Calculated properties

Task: estimate the DFT-r2SCAN result for Mg2SnSiN4 [I-4] (-4.5% biaxial strain in the (001) plane).
Answer: perpendicular strain ε⊥ along the (001) normal 5.449 %

Task: estimate the DFT-PBEsol result for IrNi5 [P-62m] (-0.75% biaxial strain in the (0001) plane).
Answer: a-axis lattice constant 4.301 Å, lattice parameter c 4.128 Å, calculated density 12.20 g cm⁻³, mean distance to the closest neighbouring atom 2.479 Å, distance from nickel to the closest atom in its first coordination shell 2.474 Å and maximum distance from Ni to its first-shell neighbors 2.519 Å

Task: estimate the AM05 result for V4Mo3Ru2 [P-3m1].
Answer: formation energy per atom -0.20 eV/atom

Q: What does DFT (LDA) give for RbClF [#139]?
A: The cell volume per atom is 22.6 Å³/atom.

Q: What does DFT-HSE06 give for Nb4Ru2Mo3 [#164]?
A: The N(E) within ~0.2 eV of EF is 0.424 states/eV per atom.

Task: estimate the PBEsol+DMFT result for Zr2FeRh [#225].
Answer: maximum long-time d-shell magnetic moment in the paramagnetic phase 0.716 μB, maximum instantaneous local moment of a d shell 1.869 μB and mass enhancement m*/m 1.540

Q: What does DFT-r2SCAN give for GeSb2Se2Te2 [#166]?
A: The cell volume per atom is 26.8 Å³/atom.

Task: estimate the DFT-PBEsol result for Fe3Sn [#194] (biaxially strained by +1% in the (10-10) plane).
Answer: N(E) within ~0.2 eV of EF 0.648 states/eV per atom, spin polarization near the Fermi level -7.74 %, maximum site-projected spin moment 2.268 μB, E(ε) − E(0) 2.169 meV/atom and average in-plane stress (tensile positive) 2.608 GPa
In experiments on unstrained Fe3Sn (P63/mmc), the ordered moment is 2.2 μB (for Fe, saturation magnetisation).

Q: What does DFT-r2SCAN give for Hf6Zn4InPb [#139] (biaxially strained by +1% in the (001) plane)?
A: The cell volume per atom is 19.4 Å³/atom.

Q: What does AM05 give for Mg2Ga [P-62c] (at 2 GPa)?
A: The N(E) within ~0.4 eV of EF is 0.333 states/eV per atom.

Task: estimate the DFT-PBEsol result for Fe2Cr3O12 [#14] (remark: not the ground state).
Answer: formation energy per atom -1.59 eV/atom

Q: What does DFT-PBEsol give for Sr2ZrTiO6 [P21/c]?
A: The formation energy per atom is -3.30 eV/atom.

Q: What does DFT-PBEsol give for VFeCoAg [#47] (remark: doubtful)?
A: The calculated density is 9.173 g cm⁻³, the mean distance to the closest neighbouring atom is 2.546 Å, the a-axis lattice constant is 3.455 Å, the b lattice parameter is 3.740 Å, the lattice parameter c is 3.833 Å and the average of the 12 shortest interatomic distances from the Ag site is 2.601 Å.

Task: estimate the EAM (force field) result for TiCu2Al [#194] (biaxially strained by +0.75% in the (0001) plane).
Answer: cell volume per atom 15.6 Å³/atom
Experimentally, unstrained TiCu2Al (Fm-3m) has a volume of 13.66 Å³/atom (diffraction).

Task: estimate the HSE06+D3(BJ) result for Pt3S2Se2Te2 [#156].
Answer: calculated VBM–CBM gap 0.00 eV

Q: What does DFT-PBEsol give for InGa2Al3N6 [#156] (biaxially strained by -0.75% in the (0001) plane)?
A: The a-axis lattice constant is 3.174 Å, the lattice parameter c is 15.72 Å, the calculated density is 5.076 g cm⁻³, the mean distance to the closest neighbouring atom is 1.920 Å, the distance from indium to the closest atom in its first coordination shell is 2.061 Å and the maximum distance from In to its first-shell neighbors is 2.170 Å.

Task: estimate the TM result for Mn4Si7 [P-4c2] (remark: doubtful: the cell isn't fully relaxed).
Answer: me* 1.91 m_e

Q: What does DFT-PBEsol give for HfPdCuIn [#216]?
A: The formation energy per atom is -0.48 eV/atom.

Q: What does DFT-PBEsol give for GaBN2 [#115] (uniaxial ε_[110] = +2%, ε⊥ = 0)?
A: The E(ε) − E(0) is 4.074 meV/atom and the σ (uniaxial, tension positive) is 8.085 GPa.

Q: What does DFT (LDA) give for Nb5B6 [Cmmm]?
A: The N(E) within ~0.4 eV of EF is 0.290 states/eV per atom.

Q: What does OFR2 give for Cu3Au-type PdCu3?
A: The cell volume per atom is 12.2 Å³/atom.
When it is measured, the volume is 12.56 Å³/atom (diffraction).

Task: estimate the DFT-r2SCAN result for wurtzite HgS.
Answer: E − E(R3m) -0.04 meV/atom

Q: What does PET-OMat-S (machine-learned potential) give for Ni2Co2PtAl5 [#12]?
A: The softest optical mode frequency at q = 0 (negative if unstable) is 92.62 1/cm.

Q: What does PET-OMat-S (machine-learned potential) give for RhPtNiGa [#216] ((110) in-plane biaxial strain of +2.25%, no out-of-plane cell relaxation)?
A: The E(ε) − E(0) is 17.62 meV/atom and the average in-plane stress (tensile positive) is 8.627 GPa.